AlPO4 (space group I-4) by PET-OMAD-S (machine-learned potential) => Voigt–Reuss–Hill shear modulus 22.25 GPa, Young's modulus (Voigt–Reuss–Hill average) 48.05 GPa, C11 62.75 GPa, C12 -25.90 GPa, C13 12.91 GPa, C33 57.48 GPa [measured: AlPO4 (α-quartz type, P3121): shear modulus = 33.02 GPa (298 K, Hill average from single-crystal constants, ultrasonic pulse)]
Li-Na-Ga compound Li2NaGa2 (space group I4/mmm, no. 139) by PET-OMAD-S (machine-learned potential) => Voigt–Reuss–Hill shear modulus 14.37 GPa, Young's modulus (Voigt–Reuss–Hill average) 35.83 GPa, C11 60.91 GPa, C12 -4.75 GPa, C13 13.86 GPa, C33 44.36 GPa
zinc-blende GaN (space group F-43m, no. 216) by PET-OMAD-S (machine-learned potential) => Voigt–Reuss–Hill shear modulus 100.1 GPa, Young's modulus (Voigt–Reuss–Hill average) 253.2 GPa, C11 260.9 GPa, C12 138.8 GPa, C44 139.5 GPa, Poisson's ratio from the Hill-averaged bulk and shear moduli 0.265 [measured: C11 = 285 GPa (4.7 K, picosecond acoustics); GaN (F-43m): Young's modulus = 293 GPa (film, Berkovich nanoindentation), C12 = 149 GPa (film, 515 nm, 295 K, surface Brillouin scattering), C44 = 157.7 GPa (film, 515 nm, 295 K, surface Brillouin scattering); GaN (P63mc): Poisson's ratio = 0.255 (isotropic average of measured elastic constants); GaN (wurtzite, P63mc): shear modulus = 121 GPa (single crystal, indentation)]
4H-SiC, starting from the P63mc structure by PET-OMat-S (machine-learned potential) => Voigt–Reuss–Hill shear modulus 185.2 GPa, Young's modulus (Voigt–Reuss–Hill average) 430.6 GPa, structural energy difference relative to the Imm2 form -340.0 meV/atom [measured: Young's modulus = 437 GPa (mixed 4H and 6H, ceramic, 1 wt% C added, 0.38 wt% O in powder, mainly 4H); SiC (phase not stated): shear modulus = 170 GPa (ceramic, sintered plate, average of nine points, ultrasonic pulse-echo)]
Mo4SSeTe6 (space group Pm, no. 6) by MACE-MPA-0+D3(BJ) (machine-learned potential) => Voigt–Reuss–Hill shear modulus 23.32 GPa, Young's modulus (Voigt–Reuss–Hill average) 59.51 GPa, Poisson's ratio from the Hill-averaged bulk and shear moduli 0.276
In3P2As (space group P3m1, no. 156) by DFT (PBEsol) => Voigt–Reuss–Hill shear modulus 30.37 GPa, Young's modulus (Voigt–Reuss–Hill average) 78.47 GPa, C11 110.0 GPa, C12 42.64 GPa, C13 35.62 GPa, C33 117.4 GPa
Ru-Rh-Al compound RuRhAl2 (space group P4/mmm, no. 123) by MACE-MPA-0 (machine-learned potential) => Voigt–Reuss–Hill shear modulus 134.1 GPa, Young's modulus (Voigt–Reuss–Hill average) 329.9 GPa, C11 380.5 GPa, C12 124.6 GPa, C13 113.1 GPa, C33 372.7 GPa
Mn-Fe compound MnFe3 (space group C2/m, no. 12) by MEAM (force field) => Voigt–Reuss–Hill shear modulus 44.60 GPa, Young's modulus (Voigt–Reuss–Hill average) 122.3 GPa, Poisson's ratio from the Hill-averaged bulk and shear moduli 0.372, longitudinal wave velocity of the polycrystalline aggregate 5.310 km s⁻¹, speed of sound (shear waves, polycrystal) 2.400 km s⁻¹, Debye temperature from elastic constants 352.6 K